At the HSE06 hybrid DFT level, an AgAl₃(001) slab in P4/nmm (15.8 Å film) shows a calculated E_gap of 0.00 eV.

At the r2SCAN meta-GGA level, BaVAs₂O₈ in C2/m shows a cell volume per atom of 14.4 Å³/atom. In the lab, BaVAs2O8 (P21/c) shows a volume of 13.99 Å³/atom (diffraction).

At the r2SCANh level, CaWO₄ in I4₁/a shows a calculated largest E_g near the Fermi energy of 5.532 eV and a calculated gap between the highest occupied and lowest unoccupied levels of 5.532 eV.

According to SevenNet-0 (machine-learned potential), bismuth substituting for sulfur in 1T-NbS₂ in P-3m1 (1 in 18) (remark: doubtful: it includes the strain energy of another functional's geometry) has a ΔE_sub of 0.85 eV.